According to HSE06, a phosphorus atom occupying a sulfur lattice site (site 3 of 4) in monoclinic YKGeS4 in P21 (1 out of 16) has an a-axis length of 6.547 Å, a cell parameter along the b axis of 6.583 Å, a cell parameter along the c axis of 8.840 Å, a mean separation between the doped site and its nearest neighbour (NN) of 2.269 Å and a change in average atomic volume of 0.253 %. According to r²SCAN, tetragonal AlNiTi2 in P4/mmm has an a-axis length of 2.793 Å and a cell parameter along the c axis of 7.481 Å. According to PBEsol, η-Fe5Si3 has an a-axis length of 6.611 Å and a cell parameter along the c axis of 4.622 Å. In experiments on Fe5Si3 (P63/mcm), a = 6.752, c = 4.741 Å (hexagonal Mn5Si3-type, 300 K, powder x-ray diffraction). At the r²SCAN+D3(BJ) level, an arsenic atom occupying a selenium lattice site (site 1 of 5) in monoclinic Pt3Hf2Se5Te5 in Cm (1 out of 10) shows an a-axis length of 32.21 Å, a cell parameter along the b axis of 3.815 Å, a cell parameter along the c axis of 6.310 Å, an avg. dopant–NN distance (3 neighbors) of 2.517 Å and a change in average atomic volume of -0.520 %. According to PBEsol, an iron atom occupying a palladium lattice site in orthorhombic Sn2AgPdBa in Cmme (1 out of 6) has an a-axis length of 6.697 Å, a cell parameter along the b axis of 6.715 Å, a cell parameter along the c axis of 10.88 Å, an avg. dopant–NN distance (5 neighbors) of 2.612 Å and a change in average atomic volume of -0.530 %. At the r²SCAN level, a gallium atom occupying a cobalt lattice site in trigonal AlCo2Si2 in P-3m1 (1 out of 12) shows an a-axis length of 3.947 Å, a cell parameter along the c axis of 4.581 Å, an avg. dopant–NN distance (11 neighbors) of 2.581 Å and a change in average atomic volume of 2.737 %. At the r²SCAN level, rhombohedral SbAgSe2 in R-3m shows an a-axis length of 4.099 Å, a cell parameter along the c axis of 19.67 Å, a calculated density of 6.746 g cm⁻³, an average distance from each atom to its closest neighbor of 2.869 Å and an avg. distance from Sb to its 6 NNs of 2.898 Å. In the lab, it shows a density of 6.6 g/cm³ (rhombohedral). At the rev-vdW-DF2 level, an antimony atom occupying a silicon lattice site in triclinic SiSTe in P-1 (1 out of 12) shows an a-axis length of 6.736 Å, a cell parameter along the b axis of 7.443 Å, a cell parameter along the c axis of 7.665 Å, an avg. dopant–NN distance (2 neighbors) of 2.619 Å and a change in average atomic volume of 0.046 %. According to r²SCAN, CoNiSi2 in P21 has an a-axis length of 4.411 Å, a cell parameter along the b axis of 4.416 Å, a cell parameter along the c axis of 4.419 Å, a calculated density of 6.706 g cm⁻³, an average distance from each atom to its closest neighbor of 2.312 Å and a conventional-cell β of 90.25 °. According to PBEsol, double perovskite Ba2NiMoO6 in Fm-3m has an a-axis length of 7.979 Å, a calculated density of 6.867 g cm⁻³, an average distance from each atom to its closest neighbor of 2.119 Å and an avg. distance from Ba to its 12 NNs of 2.822 Å. As measured, it has a = 8.049 Å (diffraction). According to r²SCAN, rhombohedral RhInF6 in R-3 has an a-axis length of 5.039 Å and a cell parameter along the c axis of 14.21 Å. According to r²SCAN, Lu substituting for Y (16-fold site) in Y3Zn2Al7 in C2/m (1 in 9) has an a-axis length of 9.548 Å, a cell parameter along the b axis of 5.510 Å, a cell parameter along the c axis of 9.136 Å, an avg. dopant–NN distance (16 neighbors) of 3.259 Å and a change in average atomic volume of -0.491 %. At the r²SCAN level, Al substituting for Zn (site 4 of 5) in CdZn5Te6 in P3m1 (1 in 15) shows an a-axis length of 4.411 Å, a cell parameter along the c axis of 21.36 Å, an avg. dopant–NN distance (4 neighbors) of 2.683 Å and a change in average atomic volume of 1.251 %. At the r²SCAN level, a bromine atom occupying a chlorine lattice site in cubic NbRb2Cl6 in Fm-3m (1 out of 24) shows an a-axis length of 10.10 Å, a mean separation between the doped site and its nearest neighbour (NN) of 2.575 Å and a change in average atomic volume of 0.813 %. At the r²SCAN+D3(BJ) level, ZrTiS4 in C2/m shows an a-axis length of 13.06 Å, a cell parameter along the b axis of 3.545 Å and a cell parameter along the c axis of 6.141 Å. At the r²SCAN+rVV10 level, hexagonal MoWS2Se2 in P-6m2 shows an a-axis length of 3.235 Å and a cell parameter along the c axis of 25.60 Å.